Calculated properties

Formula & Space group & System & Theory & Remark & Result & expt. \\
\hline
rhombohedral Sn$_2$NaAs$_2$ & R-3m & - & MACE-MPA-0 (machine-learned potential) & - & heat of formation -0.26 eV/atom & - \\
β-AlF$_3$ & - & Ge on the Al site (site 1 of 2), sublattice concentration 1/6 & DFT-PBEsol & - & computed widest band gap in the vicinity of the Fermi level 3.678 eV; computed energy gap between occupied and unoccupied states 0.224 eV & undoped AlF3 (R-3c): band gap = 11.0 eV (approximate value) \\
hexagonal Eu$_2$O$_3$ & - & - & SevenNet-0 (machine-learned potential) & - & mean atomic volume 15.0 A^3/atom & Eu2O3 (Ia-3): volume = 16.05 Å³/atom (diffraction) \\
rhombohedral AlGaO$_3$ & R-3 & - & PBE0@PBE & - & computed widest band gap in the vicinity of the Fermi level 6.631 eV; computed energy gap between occupied and unoccupied states 6.631 eV & AlGaO3 (alloy, R-3c): band gap = 6.45 eV (film, XPS energy-loss onset) \\
(1 1 0)-oriented zincblende HgSe surface & F-43m & 19.9 Å slab & PBE+D3(BJ) & - & VBM depth below vacuum 5.24 eV & HgSe (F-43m): ionisation energy = 5.8 eV (photoelectric threshold) \\
monoclinic Zn$_4$CaSrP$_4$ & C2/m & - & DFT-PBEsol & doubtful & electron band mass 0.32 m₀ & - \\
InGaAsSb & Pm & neutral In vacancy (site 3 of 3), 24-atom cell, from the pure elements & MACE-MPA-0 (machine-learned potential) & - & ΔE$_f$ 1.52 eV & - \\
rhombohedral NbNaN$_2$ & R-3m & - & DFT-PBEsol & - & mean atomic volume 11.8 A^3/atom & - \\
rhombohedral La1 Rb1 S2 & R-3m & - & DFT-PBEsol & - & computed E$_g$ (direct) 2.699 eV & - \\
MgCd3Zn2O6 & P3m1 & Cu substituting for Zn (site 2 of 2), 25% Cu & WC & - & total magnetic moment per cell 0.938 μ_B; maximum local spin moment 0.541 μ_B & - \\
IrO2 & P42/mnm & - & DFT-PBE & - & mean atomic volume 10.8 A^3/atom & volume = 10.68 Å³/atom (diffraction) \\
HfMoSi & Pnma & (010) surface, 6.9 Å film & PET-OMat-S (machine-learned potential) & - & E$_{surf}$ 2.56 J/m^2 & - \\
Ba2PtAuAs2 & P-6m2 & (11-20) surface, 4.5 Å film & SevenNet-0 (machine-learned potential) & - & E$_{surf}$ 0.50 J/m^2 & - \\
rhombohedral AlMg$_3$Si$_8$ & R-3m & - & DFT-PBEsol & doubtful: the cell and its end members may not have kept one structure & formation energy referenced to the R-3m phases of MgSi$_2$ and AlSi$_2$ 6.525 meV per atom & - \\
cubic PbHg$_3$Na$_4$Li$_8$ & Pm-3m & - & DFT (r2SCAN) & - & DOS within ~0.4 eV of E$_F$ 0.457 states/eV per atom & - \\
monoclinic ZnCdBe$_2$Se$_4$ & Cm & - & PBE+D3(BJ) & - & electron band mass 0.17 m₀ & - \\
monoclinic ordered Sn$_{0.2}$Si$_{0.3}$Ge$_{0.5}$ & Cm & neutral Ge on the Si site (site 1 of 2), 30-atom cell, chemical potentials of the pure elements & AM05 & doubtful: it includes the strain energy of another functional's geometry & ΔE$_f$ -0.07 eV & - \\
tetragonal CuSnO$_2$ & P4mm & freestanding sheet, 1-layer & PBE+D3(BJ) & - & electron work function 5.06 eV & - \\
(1 0 0)-oriented orthorhombic GaPd$_2$Sb surface & Pmn2$_1$ & 3.7 Å slab & DFT-PBEsol & - & E$_{surf}$ 1.06 J/m^2 & - \\
rhombohedral Al$_2$Ga$_2$PdGe & R3m & - & DFT-PBE & - & DOS within ~0.4 eV of E$_F$ 0.323 states/eV per atom & - \\
rhombohedral Al$_6$O & R-3m & - & DFT (r2SCAN) & - & heat of formation -0.52 eV/atom & - \\
MgSnZn6O8 & Cm & - & DFT-PBEsol & - & heat of formation -1.55 eV/atom & - \\
tetragonal Bi$_3$Pd$_4$Ba$_2$As & I4mm & - & DFT (r2SCAN) & - & mean atomic volume 26.6 A^3/atom & - \\
cubic Al$_4$N$_3$P & P-43m & neutral Ar at an interstitial site, 64-atom cell, chemical potentials of the pure elements & optB86b-vdW & doubtful: it includes the strain energy of another functional's geometry & ΔE$_f$ 0.64 eV & - \\